Computed values

DFT (r2SCAN) run on chalcopyrite AgInS2 [I-42d], +2% uniaxial strain along [100] finished: mean atomic volume = 24.7 A^3/atom; vs experiment: unstrained AgInS2 (I-42d): volume 24.16 Å³/atom (diffraction)
DFT-PBEsol run on Ge2HfTa2Zr [I4mm, tetragonal] finished: mean atomic volume = 18.0 A^3/atom
revPBE0 run on Al2Na2Po3Te [Fmm2, orthorhombic] finished: mean atomic volume = 31.6 A^3/atom
DFT-PBEsol run on BiF6In [R-3, rhombohedral] (remark: doubtful) finished: mean atomic volume = 18.4 A^3/atom
DFT-PBEsol run on BrCl5InLiNa2 [P1, triclinic] finished: mean atomic volume = 25.8 A^3/atom
r2SCAN+rVV10 run on fcc Pt finished: mean atomic volume = 15.2 A^3/atom; vs experiment: volume 15.08 Å³/atom (diffraction)
PET-OMat-S+D3(BJ) (machine-learned potential) run on GaInN4Sc2 [R-3m, rhombohedral] finished: mean atomic volume = 11.2 A^3/atom
MEAM (force field) run on CrNi4 [I4/m, tetragonal] finished: mean atomic volume = 11.1 A^3/atom
DFT-PBEsol run on BaGa2In2 [I4/mmm, tetragonal], at 4 GPa finished: mean atomic volume = 23.4 A^3/atom
PBEsol0 run on stannite Cu2ZnGeSe4 [I-42m] finished: mean atomic volume = 21.3 A^3/atom; vs experiment: volume 21.73 Å³/atom (diffraction)
PET-OMAD-S (machine-learned potential) run on MgZr3N [Pmmm] finished: mean atomic volume = 18.5 A^3/atom
DFT-PBEsol run on AgAu2O2 [C2/m, monoclinic] finished: mean atomic volume = 16.1 A^3/atom
hybrid DFT (HSE06) run on B11 AgTi finished: mean atomic volume = 17.3 A^3/atom; vs experiment: AgTi (P4/mmm): volume 17.17 Å³/atom (diffraction)
LAK run on CSi7 [Pmm2, orthorhombic], uniaxial [100] strain of -0.8% finished: mean atomic volume = 17.4 A^3/atom
DFT-PBEsol run on CoPt3 [Pm-3m, cubic] finished: mean atomic volume = 14.0 A^3/atom; vs experiment: volume 14.06 Å³/atom (diffraction)
PET-OMat-S (machine-learned potential) run on Bi2CeLi3 [P-3m1, trigonal], biaxial ε∥ = +1.5%, (10-10) plane finished: mean atomic volume = 24.7 A^3/atom; vs experiment: unstrained Bi2CeLi3 (P-3m1): volume 23.63 Å³/atom (200 K, diffraction)